First-principles data

Calculations on TiNiSi2 in P4/mmm, tetragonal (ε_biax = +3% in the (001) plane, all other strains zero) with GGA-PBEsol (remark: without LO-TO splitting) yield a highest optical phonon frequency at Γ of 376 cm^-1.

Calculations on VN in Fm-3m, cubic (at a pressure of 9 GPa) with GFN1-xTB (tight binding) yield a bulk modulus K of 184 GPa. In experiments on VN (B1, Fm-3m), the bulk modulus is 268 GPa (film on MgO substrate, may not reflect bulk value).

Calculations on PtCoNi2Si4 in Pm, monoclinic (uniaxial strain ∥ [010]: +1.6%) with GFN1-xTB (tight binding) (remark: doubtful: it relaxed to a cell whose proportions differ from the given one's by over 8%) yield an E_strain of 1.016 meV per atom and an axial stress under uniaxial loading (tensile positive) of 1.276 GPa.

Calculations on HgInGaTe4 in C2, monoclinic with optB88-vdW yield a mean atomic volume of 34.7 A^3/atom.

Calculations on Cd2HgSSe2 in I-4m2, tetragonal with r²SCAN yield a bulk modulus K of 54 GPa.

With GGA-PBEsol, we obtain for CsP4F13 in I-4, tetragonal (fixed CsAs4F13 cell) a low-frequency dielectric constant of 9.1.

Calculations on ErGd2Ni in Pnma, orthorhombic with PBE+U yield a length of lattice vector a of 6.919 angstrom, a unit-cell parameter b of 9.733 angstrom and a c lattice constant of 6.307 angstrom.

With HSEsol, we obtain for a 2D form of Ge2S3Se (remark: doubtful: the step to a band edge, which was taken from another method's bands, may not hold here) a calculated band gap of 0.80 eV.

Calculations on Pb3Sn2S5 in C2/m, monoclinic with SCAN yield a mean atomic volume of 25.6 A^3/atom.

Calculations on ZnNi2O4 in I4_1/a, tetragonal with PET-OMat-S (machine-learned potential) yield a mean atomic volume of 10.2 A^3/atom.

Calculations on Cd3Se2Te in P3m1, trigonal (uniaxial strain ∥ [0001]: +1.5%) with bond-order (force field) yield an E_strain of 1.257 meV per atom and an axial stress under uniaxial loading (tensile positive) of 0.867 GPa.

Calculations on ZrO2 in P42/nmc (at 3 GPa) with GGA-PBEsol yield a low-frequency dielectric constant of 41.9. In experiments on ZrO2 (tetragonal, P42/nmc) at ambient pressure, the static permittivity is 26 (ceramic, 298 K, at 100 kHz).

Calculations on CrVO4-type PVO4 (biaxially strained by -2.25% in the (001) plane) with PET-OMat-S (machine-learned potential) yield an E_strain of 8.610 meV per atom and an average in-plane normal stress (+ tensile, − compressive) of -5.479 GPa.

With GGA-PBEsol, we obtain for δ2-MoN an electronic density of states near the Fermi level (within about 0.2 eV) of 0.784 states/eV per atom.

With PBE+U, we obtain for AgV3Co2O8 in P-1, triclinic a mean atomic volume of 11.6 A^3/atom.

With GGA-PBEsol, we obtain for Sr10Ge3Si3 in F222, orthorhombic (ε_biax = +3% in the (100) plane, all other strains zero) an E_strain of 13.31 meV per atom and an average in-plane normal stress (+ tensile, − compressive) of 2.161 GPa.

Calculations on a sheet of WMoTe4 with rev-vdW-DF2 yield an electron affinity of 3.60 eV.

Calculations on TiSi2C3 in P3m1, trigonal with DFT-LDA yield a ΔEf of -0.14 eV atom⁻¹.

Calculations on Cs2Ba3Sr3 in R3m, rhombohedral with GGA-PBE yield an electronic density of states near the Fermi level (within about 0.2 eV) of 1.668 states/eV per atom.

Calculations on Si6C5Ge in Cm, monoclinic with GGA-PBEsol yield an electronic density of states near the Fermi level (within about 0.4 eV) of 0.082 states/eV per atom.

Calculations on YLuO3 in P3m1 with GGA-PBEsol yield a low-frequency dielectric constant of 19.0.

Calculations on InTe in P63/mmc with PBE+D4+SOC yield a bulk modulus K of 24 GPa. Measurements on InTe (I4/mcm) find a bulk modulus of 28.7 GPa (high-pressure diffraction).

Calculations on Ni2RuCuAl2 in P-4m2, tetragonal (at a pressure of 10 GPa) with GGA-PBEsol yield a length of lattice vector a of 4.014 angstrom, a c lattice constant of 5.162 angstrom, a ρ of 6.708 g cm⁻³, an average nearest-neighbor distance of 2.343 angstrom, a shortest center-to-vertex distance in the Ni coordination polyhedron of 2.358 angstrom and a distance from Ni to its farthest first-shell neighbor of 2.843 angstrom.

Calculations on ReSSe in Imm2, orthorhombic with r²SCAN (remark: doubtful: it includes the strain energy of another functional's geometry) yield a ΔEf of -0.28 eV atom⁻¹.